First-principles data

Within PBEsol, CuHf2Ge4 (Cmcm, no. 63) is found to have a formation energy from the elements of -0.52 eV atom⁻¹. Cu2Te (P-3m1) was studied in HSE06, where its formation energy from the elements equals -0.18 eV atom⁻¹. Experiment gives Cu2Te (hexagonal, P6/mmm) a formation enthalpy of -41.8 kJ/mol, or -0.144 eV/atom (298 K). CuAuS (Cmme) was studied in HSE06, where its formation energy from the elements equals -0.22 eV atom⁻¹. Within r2SCAN, Pu2Si3 (Cmcm) is found to have a formation energy from the elements of -0.64 eV atom⁻¹. Within r2SCAN, AlHf2 (I4/mcm, no. 140) is found to have a formation energy from the elements of -0.31 eV atom⁻¹. Tl3BS3 (P21/m, no. 11) was studied in r²SCAN+rVV10, where its formation energy from the elements equals -0.51 eV atom⁻¹. Within r²SCAN+D4, Bi4GeTe7 (P-3m1, no. 164) is found to have a formation energy from the elements of -0.23 eV atom⁻¹. Measurements on it find a formation enthalpy of -191 kJ/mol (quantitative DTA). Within r²SCAN+rVV10, TiHfSe4 (P2/m, no. 10) is found to have a formation energy from the elements of -1.41 eV atom⁻¹. InCuTi (P63/mmc, no. 194) was studied in r2SCAN, where its formation energy from the elements equals -0.15 eV atom⁻¹. Within r2SCAN, Bi4Cu3La3 (I-43d, no. 220) is found to have a formation energy from the elements of -0.77 eV atom⁻¹. Within r2SCAN, Ir7B3 (P63mc, no. 186) is found to have a formation energy from the elements of -0.01 eV atom⁻¹. Li2BiNi3O8 (P4332) was studied in r²SCAN+U, where its formation energy from the elements equals -1.27 eV atom⁻¹.